When B2 ruthenium aluminide (+0.75% isotropic strain within the (110) plane) is calculated with PBEsol, the volume is 13.3 Å³/atom. In the lab, unstrained RuAl (Pm-3m) shows a volume of 13.39 Å³/atom (diffraction).